Benchmark for ErCo(CN)6·4H2O (Cmcm)

Volume: calculated: r²SCAN+rVV10 11.46 Å³/atom | expt.: 11.86 Å³/atom (100 K, diffraction); 11.93 Å³/atom (300 K, diffraction); 11.89 Å³/atom (150 K, diffraction); 11.91 Å³/atom (225 K, diffraction)